Computed values

Sn<sub>2</sub>TeSe<sub>2</sub>S<sub>4</sub> in C2, No. 5 was studied in rVV10, where its volume per atom equals 25.5 Å3/atom.

Cs<sub>3</sub>KBeBi<sub>2</sub> in R3m, No. 160 was studied in PET-OMat-S (machine-learned potential), where its volume per atom equals 51.8 Å3/atom.

Within SevenNet-0 (machine-learned potential), Ba<sub>2</sub>V<sub>2</sub>Se<sub>2</sub>OF<sub>2</sub> in I4/mmm, No. 139 (remark: not the ground state) is found to have a volume per atom of 20.5 Å3/atom.

In experiments on unstrained BaSi2 (P-3m1), the volume is 25.20 Å³/atom (diffraction). trigonal BaSi2 in P-3m1 (-1.5% biaxial strain in the (11-20) plane) was studied in MACE-MPA-0 (machine-learned potential), where its volume per atom equals 25.3 Å3/atom.